First-principles data

D023-ZrGa3 (I4/mmm) | LDA | average volume per atom 16.3 Å3/atom
Li3Pb (Fm-3m, cubic) | PBE | average volume per atom 19.3 Å3/atom; vs expt.: volume = 18.69 Å³/atom (diffraction)
KNaNiF4 (Fmm2, orthorhombic), -1.5% biaxial strain in the (001) plane | CHGNet 0.3.0 (machine-learned potential) | average volume per atom 14.3 Å3/atom
Pt2Co2GeSi3 (Pm, monoclinic), +2.4% biaxial strain in the (001) plane | PET-MAD-S 1.6 (machine-learned potential) | average volume per atom 14.0 Å3/atom
In4Sb3As (P-43m) | PET-MAD-S 1.6 (machine-learned potential) | average volume per atom 33.2 Å3/atom
AuCuSn2 (P3m1), -1% uniaxial strain along [0001] | PET-OMat-S (machine-learned potential) | average volume per atom 21.5 Å3/atom
AlBNP (P-6m2, hexagonal), +2% uniaxial strain along [11-20] | PBE+D3(BJ) | average volume per atom 14.3 Å3/atom
Ga2AlAs3 (I-4m2, tetragonal), +2% biaxial strain in the (001) plane | PET-MAD-S 1.6 (machine-learned potential) | average volume per atom 23.3 Å3/atom
Sr2Ga3Al5 (P2, monoclinic), at 3 GPa | PBEsol | average volume per atom 20.4 Å3/atom
NaLaPb2O6 (P4/mmm, tetragonal) | MACE-MPA-0 (machine-learned potential) | average volume per atom 15.3 Å3/atom
vacancy-ordered double perovskite cesium tin(IV) chloride, -1% biaxial strain in the (001) plane | PBE | average volume per atom 34.0 Å3/atom; vs expt.: unstrained Cs2SnCl6 (Fm-3m): volume = 30.77 Å³/atom (diffraction)
RuNi2Si6 (P-3m1, trigonal) | MACE-MPA-0 (machine-learned potential) | average volume per atom 14.0 Å3/atom
Cd2MnO4 (Fmmm, orthorhombic) | PBEsol | average volume per atom 11.2 Å3/atom
α-PbO2-type titanium dioxide, -0.5% uniaxial strain along [001] | LDA | average volume per atom 9.9 Å3/atom; vs expt.: unstrained TiO2 (P42/mnm): volume = 10.39 Å³/atom (300 K, diffraction)
EuRe4B4 (P42/n, tetragonal) | PBE+U | average volume per atom 13.2 Å3/atom
L12 NiPt3, -2.4% biaxial strain in the (110) plane | PBE | average volume per atom 14.3 Å3/atom